Simulation summary

Task: estimate the PBEsol result for the Li-Ag compound Li3Ag (space group Fm-3m).
Answer: bulk modulus K 28 GPa

Task: estimate the PBE result for rock-salt ZrN (space group Fm-3m).
Answer: bulk modulus K 250 GPa
In the lab, it shows a bulk modulus of 249 GPa (cubic rocksalt).

Q: What does MACE-MPA-0 (machine-learned potential) give for cadmium zinc oxide (CdZn3O4) (space group I-42m)?
A: The bulk modulus K is 117 GPa.

Task: estimate the PET-MAD-S 1.6 (machine-learned potential) result for AlB2-type TaB2 (space group P6/mmm).
Answer: bulk modulus K 250 GPa
In the lab, it shows a bulk modulus of 336.3 GPa (AlB2-type hexagonal, powder, equation of state from high-pressure X-ray diffraction).

Task: estimate the LDA result for TaNaSeS (space group P-6m2).
Answer: bulk modulus K 84 GPa

Q: What does PET-MAD-S 1.6 (machine-learned potential) give for the In-Cu-Sn compound In2CuSn (space group P21/m)?
A: The bulk modulus K is 50 GPa.

Task: estimate the PET-OMat-S (machine-learned potential) result for the Ti-Nb-Rh-Al compound TiNb3Rh6Al2 (space group P-3m1).
Answer: bulk modulus K 190 GPa

Task: estimate the MACE-MPA-0 (machine-learned potential) result for PtCu2 (space group Fm-3m) (on the lattice of PtAl2).
Answer: bulk modulus K 81 GPa